{"compound": "W23Rh48Si", "space_group": "Pm", "method": "r²SCAN", "rigidity modulus [GPa]": 143, "Young's modulus E [GPa]": 371}
{"compound": "AlTi53C27N27", "space_group": "P1", "method": "r²SCAN", "average volume per atom [A^3/atom]": 9.8}
{"compound": "CaAl2O4 (monocalcium aluminate)", "space_group": "P2_1/c", "method": "HSE", "theoretical energy band gap [eV]": 6.26}
{"compound": "SrNb2O6", "space_group": "C2/c", "experiment": "SrNb2O6 (P21/c): band gap 4.18 eV (powder, UV-vis diffuse reflectance absorption edge); SrNb2O6 (monoclinic, P21/c): density 5.11 g/cm³ (298 K)", "method": "HSE", "theoretical min. direct gap [eV]": 4.73, "D_calc [g/cm^3]": 5.29, "decomposition energy (negative if stable) [meV/atom]": 79}
{"compound": "Ca6Ag16N", "space_group": "Im-3m", "method": "r²SCAN", "D_calc [g/cm^3]": 7.03, "decomposition energy (negative if stable) [meV/atom]": -15, "cohesive energy of the solid [eV atom⁻¹]": 3.06, "electronic density of states at the Fermi level N(EF) [per eV per atom]": 0.30}
{"compound": "La3AgN", "space_group": "Cmcm", "method": "r²SCAN", "D_calc [g/cm^3]": 6.81, "decomposition energy (negative if stable) [meV/atom]": 32, "cohesive energy of the solid [eV atom⁻¹]": 4.62, "electronic density of states at the Fermi level N(EF) [per eV per atom]": 0.88}
{"compound": "TaHfSi", "space_group": "Fmmm", "system": "(111) surface plane", "method": "r²SCAN", "E_vac − EF [eV]": 3.47}
{"compound": "Al8PdSi7O28", "space_group": "P1", "method": "r²SCAN", "D_calc [g/cm^3]": 3.38, "cohesive energy of the solid [eV atom⁻¹]": 6.18}
{"compound": "V2SrO5", "space_group": "Pmmn", "method": "r²SCAN", "D_calc [g/cm^3]": 4.21, "decomposition energy (negative if stable) [meV/atom]": 5, "cohesive energy of the solid [eV atom⁻¹]": 6.08}
{"compound": "rock-salt zirconium nitride", "space_group": "Fm-3m", "experiment": "shear modulus 157 GPa (cubic rocksalt), Young's modulus 510 GPa (fcc)", "method": "GGA-PBEsol", "rigidity modulus [GPa]": 161, "Young's modulus E [GPa]": 404}
{"compound": "GdNiSO7H3", "space_group": "Pnma", "method": "r2SCAN+U", "remark": "the magnetic order is undecided", "net spin moment [μB per atom]": 0.00}
{"compound": "Ho3Pt4Al4", "space_group": "Immm", "method": "r2SCAN+rVV10", "D_calc [g/cm^3]": 11.29, "decomposition energy (negative if stable) [meV/atom]": 16, "electronic density of states at the Fermi level N(EF) [per eV per atom]": 0.58}